Calculated properties

With r2SCAN, we obtain for In4AlGaAs2Sb4 (space group C222, no. 21) an atomic volume of 25 Å³ per atom. Calculations on Bi2Sb4S3Te6 (space group Cm, no. 8) with PET-OMat-S+D3(BJ) (machine-learned potential) yield an atomic volume of 30 Å³ per atom. With r2SCAN, we obtain for Ti2N2O (space group Cmc21, no. 36) an atomic volume of 16 Å³ per atom. Calculations on intermetallic MoW6Al (space group C2/m, no. 12) with r2SCAN yield an atomic volume of 16 Å³ per atom. Calculations on La2TiN2Te2 (space group I4/mmm) with SevenNet-l3i5 (machine-learned potential) yield an atomic volume of 23 Å³ per atom. Calculations on intermetallic Cu2Au7 (space group P-31m, no. 162) with PET-OMAD-S (machine-learned potential) yield an atomic volume of 16 Å³ per atom. Calculations on Ag2HgSI2 (space group Cmc21, no. 36) with r2SCAN yield an atomic volume of 32 Å³ per atom. When it is measured, the volume is 30.60 Å³/atom (diffraction). With PBEsol, we obtain for intermetallic Pd16AgAu (space group C2/m, no. 12) an atomic volume of 15 Å³ per atom. Calculations on SrMgNiGa (space group R3m) with PBEsol yield an atomic volume of 23 Å³ per atom. Calculations on the yttrium copper selenide YCuSe2 (space group P3m1, no. 156) with HSE06 yield an atomic volume of 23 Å³ per atom. With PET-MAD-S 1.6 (machine-learned potential), we obtain for ordered Si0.5Ge0.25Sn0.25 (space group P2/m, no. 10) an atomic volume of 24 Å³ per atom. With PBEsol, we obtain for intermetallic Fe3Co3Ni2 (space group Fmmm, no. 69) an atomic volume of 11 Å³ per atom. Calculations on the aluminum gallium telluride AlGaTe5 (space group I-4, no. 82) with PET-OMat-S (machine-learned potential) yield an atomic volume of 34 Å³ per atom. With r2SCAN, we obtain for GaSi3C3N (space group Pm, no. 6) an atomic volume of 11 Å³ per atom. Calculations on intermetallic MgTaIrZn (space group F-43m, no. 216) with PBEsol yield an atomic volume of 15 Å³ per atom. Calculations on intermetallic PdCuAgAu5 (space group C2/c, no. 15) with PET-OMAD-S (machine-learned potential) yield an atomic volume of 16 Å³ per atom.